DFT results

Within the study of doping limits (r2SCAN+rVV10, against HSE06's band edges), Ge$_{2}$As$_{2}$Se$_{5}$ (space group P-3m1, trigonal) is found to have an n-type doping limit below the conduction band minimum of 1.13 eV, a p-type pinning energy relative to the VBM of 0.20 eV and a lower of the n-type and p-type doping limits of 0.20 eV.

Within r2SCAN meta-GGA, the (01-15) surface plane of PbTiS$_{2}$ (space group R-3m, rhombohedral) is found to have a workfunction of 4.47 eV.

La$_{2}$Pd$_{6}$B (space group R-3m, rhombohedral) was studied in r2SCAN meta-GGA, where its elongation of the Wulff shape equals 1, its flatness of the minimum-surface-energy crystal shape equals 1.16, its area fraction of the dominant facet family in the Wulff shape equals 42 %, its area-weighted mean surface energy from the Wulff construction equals 1.102 J m-2, its formation energy at a particle size of 5 nm equals -0.605 eV/atom and its equilibrium crystal shape (ECS) sphericity Ψ equals 0.92.

The (31-2) surface of Zr2CuGa3 (space group Cm) was studied in r2SCAN+rVV10, where its γ$_{surf}$ equals 1.91 J m-2.

Within DFT-LDA, HfPtSi (space group Pnma, orthorhombic) is found to have a net spin moment of 0.00 Bohr magnetons per atom.

Within r2SCAN meta-GGA, FeSi$_{17}$N$_{24}$ (space group Pm, monoclinic) is found to have a net spin moment of 0.00 Bohr magnetons per atom.

The (112) surface of Th2Tl (space group I4/mcm) was studied in DFT (PBEsol), where its γ$_{surf}$ equals 1.14 J m-2.

A dilute solid solution of scandium in Zr$_{4}$GaC$_{3}$ (space group P6$_{3}$/mmc, hexagonal) was studied in r2SCAN meta-GGA, where its ΔH$_{sol}$(Sc) equals -0.74 eV, its ΔH$_{sol}$(Sc) at saturation equals 0.21 eV and its volume change per Sc solute atom equals 1.6 Å^3.

Sr$_{2}$Ta$_{2}$O$_{7}$ (space group Cmcm, orthorhombic) was studied in r2SCAN meta-GGA, where its STH level depth equals 2.41 eV and its self-trapped hole (STH) binding energy equals 0.71 eV.

rock salt CaPo was studied in r2SCAN+rVV10, where its ΔE$_{f}$ equals -1.64 eV/atom.

orthorhombic perovskite ScCrO$_{3}$ was studied in r2SCAN meta-GGA, where its net spin moment equals 0.00 Bohr magnetons per atom.

Within r2SCAN meta-GGA, the (210) surface plane of Co$_{7}$Pd$_{24}$Pb (space group Pm-3m, cubic) is found to have a γ$_{surf}$ of 1.74 J m-2.

BaPd$_{4}$P$_{2}$ (space group Cmmm, orthorhombic) was studied in r2SCAN meta-GGA, where its net spin moment equals 0.00 Bohr magnetons per atom.

Within r2SCAN+rVV10, ScTiP (space group P4/nmm) is found to have a ΔE$_{f}$ of -1.26 eV/atom.

2H-GaS was studied in optB86b-vdW, where its ΔE$_{f}$ equals -0.68 eV/atom. Experiment gives it a formation enthalpy of -209.3 kJ/mol (298 K).

Within r2SCAN+rVV10, Pb (space group Fm-3m) is found to have a cell volume per atom of 30.5 Å³ per atom. Measurements on it find a volume of 30.33 Å³/atom (diffraction).

Within HSE06 hybrid DFT, PbTb2Se4 (space group P2/m) (remark: 4f levels left out) is found to have a calculated E$_{g}$ (direct) of 2.39 eV and a calculated energy gap including spin-orbit interaction of 1.98 eV.

Er3PdSn3 (space group C2/m) was studied in r2SCAN meta-GGA, where its shear modulus G equals 39 GPa and its tensile modulus equals 102 GPa.

Within r2SCAN meta-GGA, ZrNbO4F (space group Cc) is found to have a cell volume per atom of 12.8 Å³ per atom.

Within r2SCAN+rVV10, CaHfSb$_{2}$ (space group R-3m, rhombohedral) is found to have a ΔE$_{f}$ of -0.91 eV/atom.

Within r2SCAN+rVV10, CrIn$_{31}$P$_{32}$ (space group Cmm2, orthorhombic) is found to have a density ρ of 4.72 g/cm3, a signed distance to the hull of all other phases (positive above) of 26 meV/atom and an E$_{coh}$ of 3.45 eV/atom.

The (01-12) surface plane of CuTaF$_{6}$ (space group R-3, rhombohedral) was studied in r2SCAN+rVV10, where its ionisation energy equals 5.14 eV.

Within r2SCAN meta-GGA, BaMgO$_{2}$ (space group P3$_{1}$21, trigonal) is found to have a cell volume per atom of 17.0 Å³ per atom.

Within r2SCAN+rVV10, LaAsS (space group Pnma, orthorhombic) (elements: metals) is found to have a lowest antisite pair formation energy of 4.77 eV.

Within r2SCAN+rVV10, the (103) surface plane of Gd$_{4}$PbSb$_{2}$ (space group I-42d, tetragonal) is found to have a γ$_{surf}$ of 1.11 J m-2.

Within Boltzmann equation in r2SCAN, BaMg$_{2}$Bi$_{2}$ (space group P-3m1, trigonal) (temperature: 300) is found to have a direction-averaged lattice contribution to the thermal conductivity at 300 K from Boltzmann transport theory at the r2SCAN level of 6.56 W/m-K, a smallest principal value of the lattice thermal conductivity tensor at 300 K from the Boltzmann transport equation with r²SCAN of 6.17 W/m-K, a r2SCAN Boltzmann-transport lattice thermal conductivity anisotropy (highest/lowest direction) at 300 K of 1.09, a mean fractional phonon linewidth at T = 300 K from r²SCAN Boltzmann transport calculations of 0.74 % and a coherence fraction κ$_{C}$/(κ$_{P}$ + κ$_{C}$) at 300 K from r2SCAN BTE calculations of 0.61 %.

Mo$_{2}$BC (space group Cmcm, orthorhombic) was studied in r2SCAN meta-GGA, where its shear modulus G equals 196 GPa and its tensile modulus equals 491 GPa. Experimentally, it has a Young's modulus of 460 GPa (orthorhombic).

15R-ZnS (space group R3m, rhombohedral) was studied in HSE06 hybrid DFT, where its calculated electronic band gap equals 3.34 eV. Experimentally, ZnS (sphalerite, F-43m) has a band gap of 3.6 eV.

Fe$_{3}$Ga$_{2}$Ge$_{4}$ (space group Cmcm, orthorhombic) was studied in r2SCAN meta-GGA, where its density ρ equals 7.71 g/cm3, its signed distance to the hull of all other phases (positive above) equals 156 meV/atom, its E$_{coh}$ equals 3.82 eV/atom and its N(E$_{F}$) equals 0.22 per eV per atom.

Sc$_{2}$TiO$_{5}$ (space group Cmc2$_{1}$, orthorhombic) was studied in r2SCAN meta-GGA, where its STH level depth equals 2.00 eV and its self-trapped hole (STH) binding energy equals 0.55 eV.

Within r2SCANh, Sr3N2 (space group Ia-3) is found to have a net spin moment of 0.00 Bohr magnetons per atom.

Within DFT (PBEsol), the (0001) surface plane of Ti$_{9}$C$_{2}$N$_{4}$ (space group P-3c1, trigonal) is found to have a γ$_{surf}$ of 2.94 J m-2.